Compound, Symmetry, Case, Functional, Remark, Result, experiment
Al₂ZnTi₃, #123, -, LDA, -, electronic density of states near the Fermi level (within about 0.4 eV) 0.894 states/eV per atom, -
indium(II) sulfide (InS), #58, -, PET-MAD-S 1.6+D3(BJ) (machine-learned potential), -, atomic volume 23.9 A^3/atom, volume = 23.29 Å³/atom (diffraction)
Al5N3O3, Pmm2, -, HSE06, -, calculated minimum direct band gap 5.189 eV; shear modulus (VRH average) 70.81 GPa; Young's modulus E in the Hill approximation 180.7 GPa; Poisson's ratio ν_H in the Hill approximation 0.276; aggregate compressional wave velocity V_P 8.724 km/s; polycrystalline transverse sound velocity 4.852 km/s, -
Ge₃Bi₂S₆, #160, -, LDA, doubtful: it includes the strain energy of another functional's geometry, E_form -0.33 eV per atom, -
SnSrK₂S₄, #121, -, DD-PBE0, -, calculated minimum direct band gap 4.145 eV, -
TaHfTiGe₆, #3, -, HSE03, -, calculated bandgap 0.00 eV, -
IrLa₂Ba, #160, -, MACE-MPA-0 (machine-learned potential), without LO-TO splitting, maximum zone-center phonon frequency (no LO-TO splitting) 125 1/cm, -
elemental chlorine (Cl), #64, at 2 GPa, optB86b-vdW, -, lowest Γ-point phonon frequency excluding acoustic modes (imaginary reported as negative) 57.55 1/cm, -
Sr8SbAs3, Amm2, -, MACE-MPA-0 (machine-learned potential), -, shear modulus (VRH average) 18.18 GPa; Young's modulus E in the Hill approximation 45.22 GPa; maximum zone-centre vibrational frequency of the computational cell 139.7 1/cm; mixing enthalpy with respect to I4/mmm Sr₂Sb and I4/mmm Sr₂As 7.340 meV/atom; Poisson's ratio ν_H in the Hill approximation 0.243; aggregate compressional wave velocity V_P 3.575 km/s, -
HgTi, #123, -, OFR2, "doubtful: the cells may be in different spin or electronic states, so their differences needn't come from the stated change", electronic density of states near the Fermi level (within about 0.4 eV) 0.673 states/eV per atom, -
CoNiGa2, P4/mmm, -, HSE06, -, E_form -0.39 eV per atom, -
LaTi2NiPd, I4mm, -, r²SCAN, -, E_form -0.35 eV per atom, -